* NbPt2 (space group I4/mmm, tetragonal): r²SCAN theoretical density 16.47 g cm⁻³, signed distance to the hull of all other phases (positive above) 24 meV atom⁻¹, cohesive energy 6.68 eV per atom, DOS at the Fermi level 0.45 per eV per atom
* LiMnVO4 (space group Cmcm): r²SCAN volume per atom 11.2 A^3/atom [expt.: volume = 11.45 Å³/atom (297 K, diffraction)]
* CrF2 (space group P21/c, monoclinic): r²SCANh calculated min. direct gap 3.01 eV, theoretical density 3.84 g cm⁻³ [expt.: density = 3.79 g/cm³ (298 K)]
* Ni2F5 (space group Cmmm, orthorhombic): r²SCAN+U ΔHf -1.98 eV per atom
* BaPd2Ag3 (space group P6/mmm, hexagonal): r²SCAN ΔHf -0.33 eV per atom
* TlYSe2 (space group R-3m): HSE06 calculated VBM–CBM gap 1.80 eV
* TlFeF6 (space group P-31c, trigonal): r²SCAN+U volume per atom 13.7 A^3/atom
* Sm2Rh15 (space group R-3m, rhombohedral): PBE volume per atom 16.1 A^3/atom